{"formula": "Cr1 Na1 S4 Ti1", "sg": "Cm", "case": "at 10 GPa", "xc": "MACE-MPA-0 (machine-learned potential)", "remark": "without LO-TO splitting", "highest optical phonon frequency at Γ [1/cm]": 397}
{"formula": "wurtzite InP", "sg": "P63mc", "xc": "r2SCAN0", "calculated VBM–CBM gap [eV]": 2.33, "experiment": "InP (P63mc): band gap = 1.42 eV (nanostructure, 300 K, photoluminescence)"}